First-principles data

Compound, Symmetry, System, Method, Result, measured
AuBr3, P21/c, -, r²SCAN+rVV10, formation energy -0.2 eV per atom, formation enthalpy = -53.26 kJ/mol (298 K)
HfPtSe2S2, R-3m, -, r²SCAN+D4, bulk modulus 36 GPa, -
Bi2Pd2Rb, I4/mmm, -, r²SCAN, formation energy -0.3 eV per atom, -
Ti4MoC4N, R-3m, -, "PBEsol, Reuss's bound at 300 K", Reuss bulk modulus at 300 K by PBEsol 283 GPa, -
CuZrSiAs, P4/nmm, -, r²SCAN, magnetic moment 0.0 μB per atom, -
BaO, P63/mmc, -, "PBEsol, harmonic", "lowest optical phonon at Γ (negative if imaginary) by PBEsol 76 cm⁻¹; highest phonon at Γ without the LO shift by PBEsol 253 cm⁻¹; lowest phonon among the waves that double the cell (negative if imaginary) by PBEsol 34 cm⁻¹; most imaginary phonon (negative, or 0 if there is none) by PBEsol 0 cm⁻¹; top of the phonon spectrum by PBEsol 418 cm⁻¹; mean phonon frequency by PBEsol 173 cm⁻¹", BaO (Fm-3m): highest zone-centre phonon = 146 cm⁻¹ (infrared TO mode)
BaSnCl4, P4/mmm, -, "a learned potential, harmonic, on a structure that the potential relaxed and DFT didn't", "lowest optical phonon at Γ (negative if imaginary) by a learned potential -77 cm⁻¹; highest phonon at Γ without the LO shift by a learned potential 211 cm⁻¹; lowest phonon among the waves that double the cell (negative if imaginary) by a learned potential -79 cm⁻¹; most imaginary phonon (negative, or 0 if there is none) by a learned potential -79 cm⁻¹; top of the phonon spectrum by a learned potential 225 cm⁻¹", -
Ga2Mg2CaN4, Cm, -, r²SCAN, static dielectric constant 16, -
Al2Pd, Fm-3m, "wavelength: 633, thickness: 10", PBEsol, contrast of the reflectance between polarisations at 633 nm 0 points, -
SbOI, Cmce, -, r²SCAN, "hole mass in the heaviest direction 2.80 mₑ; holes' distance to the next band at their edge 0.11 eV; electrons' least distance to the next band, among the states near their edge 0.00 eV; holes' least distance to the next band, among the states near their edge 0.00 eV; distance from the electrons' edge to the other spin's 0.00 eV; distance from the holes' edge to the other spin's 0.00 eV", -
Li2KBO3, Amm2, -, PBEsol, static dielectric constant 5, -
CsLiMoO4, R3, -, r²SCAN+U, quadrupole coupling of ⁷Li 0.384 MHz, -